Calculated properties

formula, space group, system, method, mean atomic volume [Å3/atom], expt.
Si2GeC, Cm, -, PBE+D3, 15.2, -
GeHf2N4, Pm, -, PBE, 15.1, -
Au6CdZrSe6, R3, -, PBE, 27.0, -
Sn2GeSiO8, Cmm2, -3.6% biaxial strain in the (010) plane, rigid-ion Morse (force field), 9.8, -
PdGe, I-4m2, -, PET-OMat-S (machine-learned potential), 17.5, PdGe (Pnma): volume = 15.75 Å³/atom (diffraction)
Ni2Cu3Co3, P-6m2, -, PBE, 12.3, -
cubic SrHfO3, -, -, PBE, 14.1, -
NiFe, P-6m2, -2.4% uniaxial deformation along [1-100], PBE, 11.2, unstrained NiFe (P4/mmm): volume = 11.49 Å³/atom (diffraction)